Calculated properties

| Compound | Space group | Theory | Volume per atom [Å³/atom] | measured |
|---|---|---|---|---|
| Zr2IrNiGe4 | Pm | DFT (PBEsol) | 16.9 | - |
| tetragonal AgZnCdAlS4 | #82 | CAM-B3LYP | 22.1 | - |
| orthorhombic Ba2Pt4Cu5Au | #65 | r2SCAN meta-GGA | 18.4 | - |
| hexagonal tantalum(IV) telluride (TaTe2) | #187 | r2SCAN+D3(BJ) | 27.0 | TaTe2 (C2/m): volume 26.32 Å³/atom (diffraction) |
| tetragonal HfZr3CN3 | #99 | PET-OMat-S (machine-learned potential) | 12.3 | - |
| monoclinic W2Mo2S2Te5Se | #8 | PET-OMat-S+D3(BJ) (machine-learned potential) | 22.5 | - |
| SNAS (Sr3Al3Si2NbO14) | - | MS-B86bl | 13.2 | - |
| rhombohedral RuCo2PtAl4 | #166 | DFT (PBEsol) | 12.5 | - |
| rhombohedral CdInPSe | #160 | DFT (PBEsol) | 26.7 | - |
| monoclinic InSiTe3 | #12 | HSE06+D3 | 31.9 | - |
| tetragonal MgCoB | #129 | r2SCAN meta-GGA | 11.5 | - |
| cubic HfZr3O | #221 | MACE-MPA-0 (machine-learned potential) | 18.8 | - |